r²SCAN run on Li2Pt (space group P6/mmm), (21-30) surface finished: workfunction = 3.18 eV
r2SCAN+rVV10 run on NaZn2GaTe4 (space group I-42m) finished: bulk modulus = 41 GPa
derived from diffusion Monte Carlo on cohesion (with LDA's fixed nodes) and from the RPA on formation and cohesion (on r2SCAN's orbitals) run on orthorhombic silicon disulfide finished: RPA underestimate of E_coh = 0.23 eV atom⁻¹
r²SCAN run on Ag₃SbS₄ (101) surface (space group #121) (remark: perhaps lowered by a distortion) finished: surface energy γ = 0.26 J/m2
G0W0 with spin-orbit coupling run on Lu₂Se₂S (space group #71) finished: theoretical VBM–CBM gap = 2.15 eV
r²SCAN run on HfWTc2 (space group Fm-3m) finished: magnetic moment = 0.00 μB per atom
r²SCAN run on rock salt lanthanum antimonide finished: mean atomic volume = 35.3 Å³/atom; vs observed: volume 34.35 Å³/atom (diffraction)
r²SCAN run on AlFe₂Nd (001) surface (space group #51) finished: workfunction = 3.24 eV
r²SCAN run on CoPr₂C (space group #71) (remark: 4f levels left out) finished: theoretical VBM–CBM gap = 0.00 eV
an optimally tuned hybrid with spin-orbit coupling run on CuZn2AlTe4 (space group I-42m) finished: theoretical VBM–CBM gap = 2.35 eV
r²SCAN run on Ti₉O₂N₄ (112̄6) surface (space group #165) finished: workfunction = 3.06 eV
r²SCAN run on Co₂TaB₂ (space group #139) finished: calculated density = 11.23 g cm⁻³, decomposition energy (negative if stable) = 4 meV per atom, E_coh = 6.46 eV atom⁻¹, total DOS at the Fermi energy = 0.49 per eV per atom